Simulation summary

## zinc-blende SiGe in F-43m
Tersoff (force field) results
volume: 21 Å³ per atom

## CoFe intermetallic in R-3m
optB88-vdW results
volume: 11 Å³ per atom
experimental value: CoFe (Pm-3m): volume 11.66 Å³/atom (diffraction)

## barium tin zirconium oxide BaSnZr2O6 in Pmm2
DFT-PBEsol results
volume: 15 Å³ per atom

## TaMnB4 in R3m, -1% biaxial strain in the (0001) plane
DFT-PBEsol results
volume: 9 Å³ per atom